KAg2AsO4 (I-42m): theory against experiment

Lattice constant c
- calculated, r2SCAN: 6.943 Å
- calculated, PBE: 7.209 Å
- calculated, PBEsol: 6.931 Å
- lab: 7.082 Å (293 K, diffraction)

Volume
- calculated, r2SCAN+D4: 15.06 Å³/atom
- calculated, HSEsol: 14.98 Å³/atom
- calculated, LDA: 14.3 Å³/atom
- calculated, SevenNet-0 (machine-learned potential): 16.26 Å³/atom
- calculated, SevenNet-l3i5 (machine-learned potential): 16.23 Å³/atom
- calculated, PBE: 16.17 Å³/atom
- calculated, r2SCAN+rVV10: 14.95 Å³/atom
- calculated, PBEsol: 15.02 Å³/atom
- calculated, r2SCAN: 15.29 Å³/atom
- lab: 15.42 Å³/atom (293 K, diffraction)

Lattice constant a
- calculated, r2SCAN: 5.936 Å
- calculated, PBEsol: 5.889 Å
- calculated, PBE: 5.991 Å
- lab: 5.903 Å (293 K, diffraction)